Simulation summary

Crystal & Symmetry & Case & measured & Theory & Remark & Result \\
\hline
C$_{6}$H$_{8}$As$_{2}$ & P2$_{1}$/c & - & - & TASK & - & calculated smallest direct gap 1.572 eV \\
magnesium aluminum oxide (Mg$_{3}$Al$_{2}$O$_{6}$) & R3m & - & - & r²SCAN & - & calculated smallest direct gap 4.526 eV \\
alpha-Zn$_{2}$V$_{2}$O$_{7}$ & - & external pressure of 1.5 GPa & - & M06-SX & - & calculated smallest direct gap 4.699 eV \\
ZrTi$_{2}$SeS$_{5}$ & Cm & - & - & r2SCAN+rVV10 & - & calculated smallest direct gap 0.874 eV \\
CuNbO3 & R-3 & - & CuNbO3 (C2/m): smallest direct gap 2.09 eV (powder, diffuse reflectance) & CAM-B3LYP & - & calculated smallest direct gap 5.216 eV; median energy of the optical transitions 9.098 eV \\
GeSi$_{5}$ & C222 & (001) biaxial strain, ε = +3% & - & r²SCAN & - & calculated smallest direct gap 0.435 eV \\
calcium hafnium lead oxide (CaHfPb$_{2}$O$_{6}$) & F$\bar{4}$3m & - & - & HSE06 & - & calculated smallest direct gap 4.276 eV; median energy of the optical transitions 8.298 eV \\
K2SnCl4I2 & I4/mmm & - & - & HSE06 & - & calculated smallest direct gap 2.451 eV; median energy of the optical transitions 8.928 eV \\
Cd$_{2}$Hg$_{4}$S$_{3}$Se$_{3}$ & Cm & - & - & HSE06 & - & calculated smallest direct gap 0.578 eV \\
CdTeMoO6 & P21212 & - & CdTeMoO6 (tetragonal, P-421m): band gap 3.59 eV & evGW@r2SCAN & - & calculated smallest direct gap 5.535 eV \\
yttrium indium hafnium oxide (YInHf$_{2}$O$_{7}$) & Imma & - & - & r2SCAN+rVV10 & - & calculated smallest direct gap 1.788 eV \\
Cs$_{2}$NiTeO$_{6}$ & P$\bar{3}$m1 & - & - & GW (G₀W₀@r2SCAN) & - & calculated smallest direct gap 4.080 eV \\
n-butane (C$_{4}$H$_{10}$) & - & (001) biaxial strain, ε = -1.2% & - & rVV10 & - & calculated smallest direct gap 6.987 eV \\
InGa$_{5}$P$_{2}$Sb$_{4}$ & P3m1 & external pressure of 4 GPa & - & SCAN0 & doubtful & calculated smallest direct gap 0.471 eV \\
Cd2Zn5Te7 & R3m & +1% biaxial strain in the (0001) plane & - & HSE06 & - & calculated smallest direct gap 1.774 eV \\
Cd$_{3}$Mg$_{3}$SSe$_{5}$ & P3m1 & - & - & GW (G₀W₀@PBE) & - & calculated smallest direct gap 2.264 eV \\